r²SCAN run on SnGe4C (P3m1) finished: calculated band gap = 0.00 eV
TPSS run on perovskite TlMnF3, +2.25% uniaxial deformation along [001], cell otherwise fixed finished: max. atomic spin moment ms = 4.494 Bohr magnetons [measured: unstrained TlMnF3 (Pm-3m): ordered moment 4.9 μB (for Mn, neutron powder diffraction)]
LAK run on fluorite TiO2 (Fm-3m) finished: electron effective mass = 0.92 m₀ [measured: TiO2 (anatase, I41/amd): electron mass 1 m_e (single crystal)]
PET-OMAD-S (machine-learned potential) run on Ba2ZrNbO6 (P4/mmm), (100)-plane biaxial strain: -0.8% finished: energy relative to the unstrained structure = 2.135 meV atom⁻¹, mean biaxial stress (tension positive) = -3.056 GPa
LDA run on CoZnSiO4 (Imma), (100)-plane biaxial strain: -2% finished: calculated smallest valence-to-conduction band gap at the same k-point = 0.472 eV
PBEsol run on BaAlGeH (P3m1) (remark: without LO-TO splitting) finished: maximum zone-center phonon frequency (no LO-TO splitting) = 1244 1/cm [measured: highest zone-centre phonon 1250 cm⁻¹ (powder, infrared and inelastic neutron scattering)]
PW91 run on NbN (Fm-3m) (remark: without LO-TO splitting) finished: maximum zone-center phonon frequency (no LO-TO splitting) = 378 1/cm
PBE+U run on rhodochrosite (MnCO3) finished: bulk modulus K = 102 GPa [measured: bulk modulus 107 GPa (calcite structure, powder, 300 K, high-pressure energy-dispersive XRD)]
PET-MAD-S 1.6 (machine-learned potential) run on Y3Ti3Al2C2 (P4mm) finished: V/N = 18.9 A^3/atom
MACE-MPA-0 (machine-learned potential) run on Ca2SbTaO6 (I4/m) finished: heat of formation = -2.59 eV atom⁻¹
HSE06@PBE run on α-quartz-type BeF2, (0001)-plane biaxial strain: -0.75% finished: calculated smallest valence-to-conduction band gap at the same k-point = 10.90 eV
PBEsol run on Sn2CGe (Pmn21) finished: largest Ge–ligand distance in the first coordination shell = 2.633 Å
PBEsol run on monoclinic NaOH, (001)-plane biaxial strain: -2% finished: largest H–ligand distance in the first coordination shell = 0.977 Å, strain component in the direction normal to (001) = 0.996 %
WC run on PdMnSb (F-43m), in the unit cell of NiMnSb finished: density of states within about 0.2 eV of the Fermi energy = 0.207 states/eV per atom, Fermi velocity averaged over the Fermi surface = 9.536 10⁵ m/s, spin polarization near the Fermi level = 93.55 %, max. atomic spin moment ms = 3.609 Bohr magnetons [measured: unstrained PdMnSb (half-Heusler, F-43m): ordered moment 3.95 μB (for Mn, spin moment only, XMCD sum rules)]
PBEsol run on Al5PAs2Sb2 (Imm2) finished: calculated band gap = 0.55 eV
MACE-MPA-0 (machine-learned potential) run on Na6Te5O (P31m) finished: lowest ω_opt(Γ) (< 0 if imaginary) = 38.46 1/cm
PBEsol run on rhombohedral LaGaO3 (R-3c), (0001)-plane biaxial strain: +1.5% finished: strain component in the direction normal to (0001) = -0.988 %
r²SCAN run on TaSi2C3 (P3m1) finished: density of states within about 0.2 eV of the Fermi energy = 0.291 states/eV per atom
PBEsol run on O3-NaNiO2 (R-3m), at 5 GPa finished: density of states within about 0.2 eV of the Fermi energy = 0.585 states/eV per atom, Fermi velocity averaged over the Fermi surface = 1.308 10⁵ m/s, spin polarization near the Fermi level = 99.37 %, max. atomic spin moment ms = 0.735 Bohr magnetons [measured: NaNiO2 (monoclinic Jahn-Teller distorted layered structure, C2/m) at ambient pressure: ordered moment 1 μB (powder, for Ni, neutron diffraction)]
rSCAN run on Li2Al2SiGe3O12 (P1) finished: electron effective mass = 0.45 m₀
r2SCAN+D3(BJ) run on Mo2SSe2Te (P3m1) finished: lattice constant a = 3.325 Å, lattice parameter c = 26.20 Å, crystallographic density Dx = 6.747 g cm⁻³, average distance from each atom to its closest neighbor = 2.521 Å
PBEsol run on Hf2ZrTiN4 (Cm), (010)-plane biaxial strain: -1.5% finished: largest Hf–ligand distance in the first coordination shell = 2.238 Å, strain component in the direction normal to (010) = 1.074 %
PET-OMAD-S+D3(BJ) (machine-learned potential) run on In3GaSe3S (P3m1), (0001)-plane biaxial strain: +1% finished: V/N = 26.0 A^3/atom
PBE run on BaSrHf2O6 (P4/mmm), +2% uniaxial deformation along [110] (remark: doubtful: the cells may differ in a second way, such as a distortion that only some of them made, so their differences needn't come from the stated change) finished: V/N = 14.7 A^3/atom